Q: What does DFT-r2SCAN give for potassium vanadium trioxide (KVO$_3$) (Pbcm, No. 57)?
A: The mean atomic volume is 15.7 Å^3/atom.
When it is measured, the volume is 15.87 Å³/atom (diffraction).

Q: What does r2SCAN+U give for the neodymium cobalt manganese oxide Nd$_2$CoMnO$_6$ (C2/m, No. 12) (remark: 4f moments left out)?
A: The net spin moment is 0.60 Bohr magnetons per atom.

Q: What does DFT-r2SCAN give for intermetallic FeNi (0 1 1) (Pmma, No. 51)?
A: The vacuum work function is 4.59 eV.

Q: What does DFT-r2SCAN give for the barium iron titanium nitride Ba$_3$FeTiN$_4$ (C2/m, No. 12)?
A: The E$_f$ is -1.04 eV/atom.

Task: estimate the DFT-r2SCAN result for the (0001) surface plane of nickel silicide NiSi$_5$ (P$\bar{3}$m1, No. 164) (NM calculation).
Answer: surface energy 1.43 J m-2

Task: estimate the DFT-r2SCAN result for the barium silver manganese oxide BaAg$_2$MnO$_6$ (P$\bar{1}$, No. 2).
Answer: crystal density 5.71 g/cm^3, decomposition energy (negative if stable) 178 meV per atom and cohesive energy 4.01 eV/atom

Q: What does DFT-r2SCAN give for the (1 1 0) surface plane of germanium (Ge) (I$\bar{4}$2d, No. 122)?
A: The surface energy is 0.50 J m-2.
When Ge (Fd-3m) is measured, the surface energy is 1.06 J/m² ({111} implied).

Q: What does r2SCAN+U give for AcCoO3 (Pm-3m) (species: O2, start: crystal)?
A: The mass of O$_2$ liberated in step 1 per unit mass of starting material is 2.4 %.